| formula | space group | case | method | remark | result | observed |
|---|---|---|---|---|---|---|
| Au2Ag5PdIn2 | Pm | - | LAK | doubtful: it includes the strain energy of another functional's geometry | excess enthalpy over a mechanical mixture of R3m AuAg3In and R3m AuPd3In -22.03 meV atom⁻¹ | - |
| 2H-WS2 | P63/mmc | sheet, 3 layers | LDA | - | cleaving energy 0.3 J m-2 | - |
| In2GaAl3P6 | P31m | - | MACE-MPA-0 (machine-learned potential) | - | volume per atom 23 Å^3/atom | - |
| 1T-hafnium(IV) selenide | - | Bi_Se center, 1-in-18 replacement | r²SCAN+D3(BJ) | - | substitution energy 3.2 eV | - |
| Co4Pt2Ni | C2/m | - | optB88-vdW | doubtful: it includes the strain energy of another functional's geometry | enthalpy of formation 0.0 eV per atom | - |
| SnGeSi10 | Cm | Al_Si center (site 1 of 10), 1-in-30 replacement | r²SCAN | - | unit-cell edge length a 14.58 Å; unit cell dimension b 3.901 Å; c 9.415 Å; mean dopant–neighbour distance over the 4 closest atoms 2.432 Å; volume change per atom 0.540 % | - |
| GeSi2N4 | R3m | neutral Si_Ge center (6-fold site), periodic cell with 28 atoms | GGA-PBE | - | average displacement of first-nearest-neighbor atoms away from the defect site -0.067 Å; displacement d_max of the most displaced host atom 0.071 Å | - |
| Ni3Fe | - | (111) film, about 8 Å thick, with Pd for the outermost Ni | GGA-PBE | - | mean NN distance 2.477 Å; vertical height h between the lowest and highest atoms 6.597 Å; minimum distance d_min from a substitution site to any atom in the rest of the slab 2.526 Å | - |
| RhIrO4 | Cmmm | neutral V_O center (next to 2 Ir and 1 Rh), 24-site supercell, all Δμ = 0 relative to the elemental phases | r²SCAN | doubtful: it includes the strain energy of another functional's geometry | defect formation enthalpy ΔHf 3.4 eV | - |
| ordered In0.5Ga0.5N | P3m1 | neutral V_Ga center (site 2 of 2), (0001) biaxial strain ε = +2.4% (indexed on the ordered crystal's axes), 32 atoms per cell | PBE0 | - | computed largest energy gap near the Fermi level 1.787 eV; computed HOMO-LUMO gap 1.787 eV; total spin moment per cell 3 μ_B; largest atomic spin magnetic moment 0.577 μ_B | In0.5Ga0.5N (alloy, wurtzite, P63mc): band gap 1.75 eV (film, 295 K, optical absorption) |
| MgAl2H8 | P-3m1 | sheet, 3 layers | r²SCAN+D3(BJ) | - | vertical height h between the lowest and highest atoms 18.15 Å; mean layer spacing 5.723 Å | - |
| Cd3ZnTe2S2 | Cmm2 | - | GGA-PBEsol | - | volume per atom 28 Å^3/atom | - |
| ordered Ga0.25Al0.75N | P-43m | - | GGA-PBE | - | computed largest energy gap near the Fermi level 3.446 eV; computed HOMO-LUMO gap 3.446 eV | Ga0.25Al0.75N (alloy, wurtzite, P63mc): band gap 5.25 eV (film, 300 K, deep-UV photoluminescence) |
| ordered Ga0.25Al0.75As(0 1 0) | Cm | thickness t = 8.0 Å | LDA | - | mean NN distance 2.410 Å; vertical distance between the film's topmost and bottommost nuclei 6.439 Å; minimum nearest-neighbour distance 2.382 Å | - |
| ordered Ge0.5Si2.5N4 | Pm | neutral Ge_Si center (site 2 of 5), periodic cell with 28 atoms | GFN1-xTB (tight binding) | - | computed largest energy gap near the Fermi level 4.016 eV; computed HOMO-LUMO gap 4.016 eV | - |
| AgCu8N3 | Cmmm | Pb_Cu center (site 1 of 3), 1-in-16 replacement | GGA-PBEsol | - | unit-cell edge length a 5.432 Å; unit cell dimension b 16.47 Å; c 3.952 Å; mean dopant–neighbour distance over the 2 closest atoms 2.582 Å; volume change per atom 4.814 % | - |
| Li3N | P6/mmm | Pt substituting for Li (2-fold site), under +1% of biaxial strain in the (0001) plane, 1 in 24 | GGA-PBE | - | computed HOMO-LUMO gap 0.000 eV | - |
| ordered Sn0.5Ge0.5O2(1 1 0) | I41md | thickness t = 9.4 Å | GGA-PBEsol | doubtful: it includes the strain energy of another functional's geometry | specific surface energy 1.1 J m-2 | - |
| Y3In2Al2GaN8 | Cm | Ca_Y center (site 3 of 3), 1-in-6 replacement | r²SCAN+D3(BJ) | - | substitution energy 2.4 eV | - |
| NbCrAlC(11-20) | P-6m2 | thickness t = 7.4 Å | GGA-PBEsol | doubtful | specific surface energy 2.7 J m-2 | - |
| GeSiO4 | C2 | (001) surface, 12.7 Å film | rigid-ion Morse (force field) | doubtful | specific surface energy 1.7 J m-2 | - |
| ordered Sn0.25Si0.75(11-20) | P3m1 | 12.2 Å slab, dangling bonds saturated with H | HSE | - | conduction band minimum below the vacuum level 3.3 eV | - |
| tetragonal tungstia | P4/ncc | N_O center (next to 1 W), 4.17% N doping | mBJ | - | total spin moment per cell 1 μ_B | - |
| RbAgHfTe3 | P21/m | (010) surface, 4.2 Å film | HSEsol | - | computed min. direct gap 2.234 eV | - |
| Ti3VCo8Sn4 | Pm-3m | - | WC | doubtful: it includes the strain energy of another functional's geometry | enthalpy of formation -0.4 eV per atom | - |
| FeCo2NiB2 | Cm | neutral V_Fe center, periodic cell with 36 atoms | GGA-PBEsol | - | electronic DOS in a window of about ±0.4 eV centered on the Fermi energy 1.005 states/eV per atom; spin polarisation of the electronic states near the Fermi level -41.34 %; total spin moment per cell 19.82 μ_B; largest atomic spin magnetic moment 1.930 μ_B | - |
| Pb2Sn4Se3Te3 | P2/m | neutral Te_Pb center (next to 2 Se and 4 Te), 24-site supercell, all Δμ = 0 relative to the elemental phases | GGA-PBE | - | defect formation enthalpy ΔHf 1.5 eV | - |
| Li2AgCd(1 0 0) | F-43m | thickness t = 4.6 Å | rev-vdW-DF2 | doubtful | electronic DOS in a window of about ±0.2 eV centered on the Fermi energy 0.365 states/eV per atom | - |
| PdNi5 | - | (100) surface slab, approx. thickness: 8 Å, orientation: {110} (parent cubic basis), substitution: Pt for outermost Ni | GGA-PBEsol | - | mean NN distance 2.433 Å; vertical height h between the lowest and highest atoms 6.626 Å; minimum distance d_min from a substitution site to any atom in the rest of the slab 2.508 Å | - |
| cadmium diphosphide | I4122 | - | GGA-PBEsol | - | enthalpy of formation -0.1 eV per atom | - |
| ordered Mg0.5Zn0.5Se(11-20) | P3m1 | thickness t = 8.2 Å | PBE0@PBE | - | computed band gap 4.1 eV | - |
| ordered FeSe0.5Te0.5 | Pmmn | - | GGA-PBEsol | - | unit-cell edge length a 3.879 Å; unit cell dimension b 4.931 Å; c 6.672 Å; density 8.282 g/cm³; mean NN distance 2.478 Å; minimum nearest-neighbour distance 2.433 Å | - |